Simulation summary

PBE gives NaW7 (space group P-4m2, #115) ((110) plane strained biaxially by +1.5%) a DOS near EF (about ±0.2 eV) of 0.636 states/eV per atom, a strain energy of 5.755 meV/atom and an average in-plane stress (tensile positive) of 3.796 GPa.
PBE gives cubic Laves phase NaAu2 a lowest zone-center optical phonon frequency (negative if imaginary) of 55.50 cm^-1.
optB88-vdW gives SrBrI (space group P3m1) a B0 of 14 GPa.
PBE+D3(BJ) predicts that ordered Hf0.25Zr0.25Ti0.5Se2 (space group Pmm2, #25) (under +5.4% shear between [100] and [010]) has a theoretical Eg of 0.00 eV.
PBE predicts that tetragonal yttrium oxychloride (space group P4/nmm, #129) has a low-frequency dielectric constant of 20.3.
AM05 predicts that Ba2TiNbO6 (space group P4/mmm, #123) (10 GPa) has a volume of 12.5 Å³ per atom.
PBE predicts that Na5LiS6 (space group Amm2, #38) (biaxially strained by +2.4% in the (010) plane, cell otherwise fixed) has a hole effective mass (harmonic mean over directions) of 0.997 m0.
PBEsol gives LaBi2FeO6 (space group R3) (remark: doubtful) a hole effective mass (harmonic mean over directions) of 2.035 m0.
Experimentally, unstrained SrTe (Fm-3m) has a smallest direct gap of 3.6 eV (optical spectroscopy). PBEsol gives NaCl-type strontium telluride ((001) plane strained biaxially by +1.6%) a theoretical direct gap Eg,dir of 2.333 eV.
In the lab, unstrained WTe2 (Pmn21) shows a density of 9.43 g/cm³. rev-vdW-DF2 gives 2H-tungsten ditelluride ((0001) plane strained biaxially by +1.6%) an a of 3.592 Å, a unit-cell parameter c of 14.00 Å, a theoretical density of 9.317 g/cm^3, a mean nearest-neighbor separation of 2.747 Å, a shortest Te–X distance (X in the first shell) of 2.747 Å and a maximum first-shell Te–neighbour separation r_max of 2.747 Å.
PBEsol predicts that ordered Cd0.5Zn0.5S0.75Se0.25 (space group P3m1, #156) has a theoretical direct gap Eg,dir of 1.089 eV.
PBEsol predicts that mu-Nb7Co6 ((0001) plane strained biaxially by +2%) has a DOS near EF (about ±0.4 eV) of 1.063 states/eV per atom, a strain energy of 13.01 meV/atom and an average in-plane stress (tensile positive) of 7.451 GPa.